## ZnO [R3m]
GGA-PBEsol results
remark: without LO-TO splitting
highest Γ-point phonon frequency: 538 cm-1
lab value: ZnO (P63mc): highest zone-centre phonon 551.7 cm⁻¹ (single crystal, 10 K, inelastic neutron scattering)

## TaRu3 [Pm-3m]
HSE results
remark: doubtful: it includes the strain energy of another functional's geometry
formation energy from the elements: -0.25 eV atom⁻¹

## AlB3N4 [P-43m], under 8 GPa
HSE06+BSE results
refractive index at 589 nm including excitonic effects: 2.140

## Zr4C3O [Cmmm]
r²SCAN results
electrical resistivity at 300 K: 17.6 uOhm cm

## CaLaZn3In [P3m1]
MACE-MPA-0 (machine-learned potential) results
minimum optical phonon frequency ω_min at the Γ point (imaginary modes negative): 47.80 cm-1

## Ga2S2Te [Cc], ε_[100] = -3%, uniaxial
PET-MAD-S 1.6 (machine-learned potential) results
volume per atom: 25.4 Å3/atom

## gurimite (Ba3V2O8), under 4 GPa
r²SCAN+SOC results
volume per atom: 15.2 Å3/atom
lab value: Ba3V2O8 (R-3m) at ambient pressure: volume 15.70 Å³/atom (diffraction)

## TiNbC2 [Pmm2]
r²SCAN results
density: 6.090 g cm⁻³
mean distance to the closest neighbouring atom: 2.239 Å
lattice constant a: 2.793 Å
lattice constant b: 3.047 Å
c-axis lattice parameter: 5.280 Å
mean distance between the titanium site and the 6 closest atoms: 2.249 Å

## V2MoCu [P4/mmm]
r²SCAN results
density: 8.092 g cm⁻³
mean distance to the closest neighbouring atom: 2.598 Å
lattice constant a: 4.095 Å
c-axis lattice parameter: 3.199 Å
mean distance between the copper site and the 8 closest atoms: 2.598 Å

## ordered LaYP0.5Sb0.5Bi [P2/m], (100) in-plane biaxial strain of -1.2%
GGA-PBEsol results
volume per atom: 29.8 Å3/atom

## In4Ga2P3As3 [Pmm2]
r²SCAN results
remark: without LO-TO splitting
highest Γ-point phonon frequency: 340 cm-1

## Ca6ZrSe8 [Fm-3m], (001) in-plane biaxial strain of -1.5%
GGA-PBEsol results
energy relative to the unstrained structure: 4.408 meV/atom
mean in-plane normal stress in the tension-positive convention: -1.854 GPa

## Ruddlesden-Popper Ba2SnO4 [I4/mmm]
PET-MAD-S 1.6 (machine-learned potential) results
volume per atom: 16.4 Å3/atom
lab value: volume 16.17 Å³/atom (diffraction)

## ordered Rb0.5Li0.5Cl [P4/nmm], +2.4% strain along [001], no Poisson relaxation
LDA (VWN) results
calculated Eg^dir: 4.709 eV

## Ge2NiF6 [P-3]
rVV10 results
remark: doubtful: the cell may not be fully relaxed
volume per atom: 14.1 Å3/atom

## TiO3 [Cmcm]
HSEsol+SOC results
calculated E_gap: 3.83 eV